Simulation summary

## In (Cmcm)
r2SCAN meta-GGA results
volume: 26.6 Å^3/atom
experiment: In (I4/mmm): volume = 26.02 Å³/atom (diffraction)

## SnPb₄SeTe₄ (C2/m), +1% axial strain in the [001] direction
GFN1-xTB (tight binding) results
volume: 28.2 Å^3/atom

## rhombohedral lanthanum aluminate (R3̄c), +1.2% axial strain in the [11̄00] direction
r2SCAN meta-GGA results
volume: 11.0 Å^3/atom
experiment: unstrained LaAlO3 (R-3c): volume = 11.05 Å³/atom (diffraction)

## AlB2-type NbB2 (P6/mmm)
SCAN results
volume: 9.3 Å^3/atom

## Mg₆GeO₈ (Fm3̄m)
DFT-LDA results
volume: 9.8 Å^3/atom

## CdHgZn₄Se₆ (P3m1)
r2SCAN meta-GGA results
volume: 24.8 Å^3/atom

## Ca6SeSTe4 (C2/m)
DFT (PBEsol) results
volume: 28.5 Å^3/atom

## V₂CuS₄ (Imm2)
DFT (PBEsol) results
volume: 17.5 Å^3/atom

## RbK₂InCl₄ (P2/m), +0.75% biaxial strain parallel to (001)
PET-OMat-S (machine-learned potential) results
volume: 34.3 Å^3/atom

## TiV₃ (Fm3̄m)
DFT-LDA results
volume: 13.3 Å^3/atom

## PdAlTe₄ (C2/m), -0.8% biaxial strain parallel to (001)
HSE06 hybrid DFT results
volume: 25.7 Å^3/atom

## La₂NiGa (R3m)
DFT-LDA results
volume: 23.3 Å^3/atom

## Zn₃S₂Se (I4̄m2)
r2SCAN meta-GGA results
volume: 20.6 Å^3/atom

## CsKPbF6 (P3m1)
r2SCAN meta-GGA results
volume: 18.2 Å^3/atom

## Sr₅CaAg₄Hg₂ (C2/m)
HSE03 results
volume: 30.7 Å^3/atom

## Y₆InBiO₂ (Fm3̄m)
DFT (PBEsol) results
volume: 21.2 Å^3/atom